r2SCAN+U gives Ca2ScWO6 [P2_1/c] an average spin moment m_s per W site including the moments it induces of 1 μB.

DFT (r2SCAN) gives AuSbSe [Pm] a 4p-projected electron count per Se site in the occupied bands of 4.5 and a selenium 4p band centre (filled states only, Fermi level at zero) of -3.77 eV.

r2SCAN+U gives Mn2Ti3Nb(PO4)6 [R3] a 3d-projected electron count per Mn site in the occupied bands of 5.1, a mean energy of the filled manganese 3d states measured from the valence band edge of -4.18 eV, a 3d-projected electron count per Ti site in the occupied bands of 2.1, a mean energy of the filled titanium 3d states measured from the valence band edge of -3.62 eV, a 4d-projected electron count per Nb site in the occupied bands of 2.6 and a mean energy of the filled niobium 4d states measured from the valence band edge of -7.37 eV.

DFT (r2SCAN) predicts that Ti2Zn2Sn [Cmmm] has a magnitude of the spin contribution to the titanium magnetic moment in the presence of SOC of 0.31 μB.

DFT (r2SCAN) gives Ti8CuC4 [C2/m] an average Bader volume per Ti atom of 11.4 Å³, an average Bader volume per Cu atom of 24.2 Å³ and an average Bader volume per C atom of 13.8 Å³.

r2SCAN+rVV10 shifted to the HSE06 gap gives KBN2H6 [P2_1] a n_∞ of 1.62, an ion-clamped dielectric constant of 2.61, a refractive index at 589 nm of 1.63, a long-wavelength birefringence of 0.034, a birefringence at a wavelength of 589 nm of 0.037 and an Abbe number (ν_d) of 50.

DFT (r2SCAN) predicts that Sr2Pt4AlSi3 [P-4m2] has a volume of 18.6 Å3/atom.

r2SCAN+rVV10 gives the 121Sb Mössbauer spectrum of BaAg4Sb3 [P4/mmm] an average isomer shift relative to InSb of 0.32 mm/s.

DFT (r2SCAN) gives La2Pd3ZnAl4 [P-4m2] (remark: metallic, and in good metals electrons carry most of the heat) a ratio of bulk to shear moduli (K/G) of 4.77, a longitudinal acoustic velocity of 4.38 km/s, a transverse sound velocity of 1.77 km/s, an average sound speed v_avg of 2.01 km/s, a θ_D of 221 K and a theoretical minimum κ_L of 0.60 W m⁻¹ K⁻¹.

hybrid DFT (HSE06) predicts that IBrCl2 [P-1] has a computed minimum vertical gap between the valence and conduction bands of 2.45 eV, a computed band gap including spin-orbit coupling of 2.37 eV and a computed E_g^dir (with SOC) of 2.42 eV.

DFT (r2SCAN) predicts that LaPdAuIn [R3m] has a C_abs/V of a small sphere in water (400–700 nm) of 25 μm²/μm³ and a C_abs/V of a small sphere in water (700–1350 nm) of 5.6 μm²/μm³.

hybrid DFT (HSE06) predicts that BaLaNiNbO6 [P1] has a computed bandgap energy of 4.68 eV.

DFT (r2SCAN) predicts that Ti9ZnGa2 [P4/mmm] has a 4p-projected electron count per Ga site in the occupied bands of 2.8 and a gallium 4p band centre (filled states only, Fermi level at zero) of -2.60 eV.

Experimentally, Rb2Ni(SO4)2·6H2O (P21/c) has a volume of 10.93 Å³/atom (293 K, diffraction). r2SCAN+U gives Tutton's salt Rb2Ni(SO4)2·6H2O a volume of 10.8 Å3/atom.

DFT (r2SCAN) predicts that fcc Ho has an intraband plasma frequency of 4.47 eV, a root-mean-square Fermi velocity of 4.16 ×10⁵ m/s and a ρλ of 10.4 ×10⁻¹⁶ Ω m².

hybrid DFT (HSE06) gives CsYCoCl6 [C2] a computed bandgap energy of 4.58 eV.